formula; space group; system; method; result; measured
Ti2VBi; P4/mmm; -; HSEsol+SOC; electronic density of states near the Fermi level (within about 0.4 eV) 0.625 states/eV per atom; -
Bi2Mg2Ca; P-3m1; +0.75% (0001) biaxial strain; DFT-PBEsol; atomic volume 29.8 Å³/atom; unstrained Bi2Mg2Ca (P-3m1): volume = 29.57 Å³/atom (173 K, diffraction)
HfGeO4 (hafnium germanate); I41/amd; -; DFT-r2SCAN; m_e* 0.47 mₑ; -
SnSi3O8; Cmmm; on the lattice of GeSi3O8; DD-r2SCANH; calculated energy gap 8.34 eV; -